Computed values

compound; space group; case; theory; remark; result; experiment
Pb4Zn2Se5Te; P3m1; -; GGA-PBEsol; -; electron effective mass 0.55 m₀; -
ordered Ba₀.₂₅Ca₀.₇₅S; P4/mmm, no. 123; -; GGA-PBEsol; doubtful; hole effective mass mh* harmonically averaged over directions 0.625 m₀; -
Nb-Ni compound NbNi₂; Immm, no. 71; +1.2% shear strain between [001] and [100]; r2SCAN+rVV10; -; "average DOS within approximately ±0.2 eV of the Fermi level 0.698 states/eV per atom; average Fermi velocity 4.025 10⁵ m/s; strain energy 0.298 meV atom⁻¹; shear stress σs 0.596 GPa"; -
Ca₂SiTe₄; Imma, no. 74; Imma order with 46% unlike pairs; r²SCAN; doubtful: it includes the strain energy of another functional's geometry; E − E(Cmmm ordering) 170.3 meV atom⁻¹; -
Cs₂ZnSi (cesium zinc silicide); Cmcm, no. 63; -1% biaxial strain in the (001) plane; DFT-LDA; -; hole effective mass mh* harmonically averaged over directions 0.632 m₀; -
Ba₃MgTa₂Se₉ (barium magnesium tantalum selenide); P3̄m1, no. 164; -; MACE-MPA-0 (machine-learned potential); -; V/N 28 Å³ per atom; -
Y10CdAg; I4/mmm; -; GGA-PBEsol; -; average DOS within approximately ±0.4 eV of the Fermi level 1.395 states/eV per atom; -
C₄Cl₃CoO₄Si; R3, no. 146; at 3 GPa; DFT-LDA; doubtful; hole effective mass mh* harmonically averaged over directions 6.733 m₀; -
Ru-Co-Ag compound RuCo₆Ag₃; P3m1, no. 156; +2.4% uniaxial strain along [1-100]; MACE-MPA-0 (machine-learned potential); -; V/N 14 Å³ per atom; -
Mg₆OsS₆O₂; I4/mmm, no. 139; -; PET-OMat-S (machine-learned potential); -; bulk modulus K 72 GPa; -
ordered Mg₀.₅Zn₀.₅O; Cm, no. 8; +1.6% biaxial strain in the (001) plane, other dimensions held; r²SCAN; doubtful; hole effective mass mh* harmonically averaged over directions 1.013 m₀; -
Nb-Au compound Nb₃Au₄; I4/mmm, no. 139; -; MACE-MPA-0 (machine-learned potential); -; V/N 18 Å³ per atom; -
Nb-Al compound NbAl₂; P6₄22, no. 181; -; rev-vdW-DF2; -; average DOS within approximately ±0.2 eV of the Fermi level 0.793 states/eV per atom; -
Hf₃Pd₄Si₄ (hafnium palladium silicide); Immm, no. 71; -; vdW-DF2; -; V/N 17 Å³ per atom; -
Pd-Cu compound Pd₃Cu₂; R3̄m, no. 166; -; r²SCAN; -; "average DOS within approximately ±0.2 eV of the Fermi level 0.958 states/eV per atom; shear modulus (VRH average) 56.73 GPa; VRH-averaged elastic modulus E 153.6 GPa; elastic tensor component C11 275.7 GPa; elastic tensor component C12 133.8 GPa; elastic tensor component C13 119.3 GPa"; -
BiNiO3; R3c; +2% uniaxial strain along [0001]; mBJ; -; calculated bandgap 0.0 eV; unstrained BiNiO3 (triclinic distorted perovskite, P-1): band gap 1.1 eV (powder, soft X-ray emission and absorption)
V₂MoSe₆ (vanadium molybdenum selenide); P1̄, no. 2; P-1 order; BEEF-vdW; -; average DOS within approximately ±0.4 eV of the Fermi level 0.511 states/eV per atom; -
KRuO₃ (potassium ruthenium oxide); R3̄, no. 148; +4.5% biaxial strain in the (0001) plane; r²SCAN; doubtful; strain energy 50.66 meV atom⁻¹; -
La₂CdSi₂ (lanthanum cadmium silicide); C2/m, no. 12; -; GGA-PBEsol; -; average DOS within approximately ±0.2 eV of the Fermi level 0.446 states/eV per atom; -
antipolar orthorhombic zirconia; -; -; GW (G0W0 from r2SCAN); -; calculated bandgap 5.3 eV; ZrO2 (phase not stated): band gap 5.7 eV (approximate)
ordered Hf₀.₂₅Zr₀.₇₅P; P3̄m1, no. 164; +3.38% shear strain between [11-20] and [1-100]; GGA-PBEsol; -; "average DOS within approximately ±0.4 eV of the Fermi level 0.288 states/eV per atom; strain energy 4.033 meV atom⁻¹; shear stress σs 2.130 GPa"; -
C2H8BrNOGe; P-1; at 4.5 GPa; r2SCAN+rVV10; -; calculated Eg^dir 4.304 eV; -
CsPbInCl₆ (cesium lead indium chloride); P312, no. 149; +1.5% biaxial strain in the (0001) plane, other dimensions held; PBEsol+D3(BJ); -; calculated Eg^dir 3.624 eV; -
CdZnPbSe₄ (cadmium zinc lead selenide); I4̄, no. 82; -; HSE; -; "mass density 5.831 g/cc; average nearest-neighbour interatomic distance 2.530 angstrom; lattice parameter a 5.917 angstrom; c-axis length 11.40 angstrom; avg. NN distance at the Pb site (4 neighbors) 2.635 angstrom"; -
L21 TiFe₂Ga; -; +1.5% biaxial strain in the (001) plane, other dimensions held; GGA-PBEsol; doubtful: the cells may differ in a second way, such as a distortion that only some of them made, so their differences needn't come from the stated change; average DOS within approximately ±0.2 eV of the Fermi level 0.862 states/eV per atom; -
LaYbH₂O₄; Pm, no. 6; -2.4% biaxial strain in the (100) plane; HSE; -; V/N 11 Å³ per atom; -
SrMnCdP (strontium manganese cadmium phosphide); P4/nmm, no. 129; -; r²SCAN; -; net spin moment 1.0 Bohr magnetons per atom; -
Y-Zn-Pb compound YZnPb; P6₃/mmc, no. 194; -2.25% biaxial strain in the (11-20) plane, other dimensions held; WC; -; average DOS within approximately ±0.4 eV of the Fermi level 0.199 states/eV per atom; -
Ir-Ag-Cu compound Ir₂Ag₃Cu₂; C2/m, no. 12; -; MACE-MPA-0 (machine-learned potential); -; formation energy from the elements 0.3 eV atom⁻¹; -
TiVSn₂S₈ (titanium vanadium tin sulfide); P3̄m1, no. 164; -; rVV10; -; "lattice parameter a 3.578 angstrom; c-axis length 23.05 angstrom; mass density 3.851 g/cc; average nearest-neighbour interatomic distance 2.521 angstrom; shortest V–neighbor distance in the first coordination shell 2.452 angstrom; distance from vanadium to the furthest atom in its first coordination sphere 2.452 angstrom"; -
Li₂RuBr₆ (lithium ruthenium bromide); R3̄, no. 148; -; HSE; -; highest spin magnetic moment among all atomic sites 1.666 μB; -
Pb₂CoTeO₆; R3̄, no. 148; +3.6% uniaxial strain along [0001]; HSE12s; -; calculated bandgap 3.7 eV; -